First-principles data

r2SCAN+SOC gives LaPdSn2 (Cmcm) a formation energy from the elements of -0.85 eV/atom. BLYP predicts that RhSc (P4/mmm, #123) has a formation energy from the elements of -1.10 eV/atom. Measurements on RhSc (Pm-3m) find a formation enthalpy of -189 kJ/mol (powder, direct synthesis calorimetry). BEEF-vdW gives RhSbS (Pmn21, #31) a formation energy from the elements of -0.54 eV/atom. r²SCAN predicts that In6CuCoPd8 (I4/mmm, #139) has a formation energy from the elements of -0.43 eV/atom. mBEEF gives Al5CuFeLa (Imm2, #44) (remark: doubtful: it includes the strain energy of another functional's geometry) a formation energy from the elements of -0.38 eV/atom. GGA-PBEsol gives LuAsO3 (R3m, #160) a formation energy from the elements of -2.43 eV/atom. r2SCAN+rVV10 predicts that Rh5IrWTa (Amm2, #38) has a formation energy from the elements of -0.49 eV/atom. r²SCAN gives Pt2ZrSc3 (P4/mmm, #123) a formation energy from the elements of -0.89 eV/atom.